Te (space group Pm-3m), -2% uniaxial strain along [110]
functional: rSCAN
cell volume per atom: 32.2 Å³ per atom
experimental value: unstrained Te (P3121): volume 34.00 Å³/atom (diffraction)

olivine LiFeAsO₄
functional: DFT (PBEsol)
remark: not the ground state
cell volume per atom: 11.0 Å³ per atom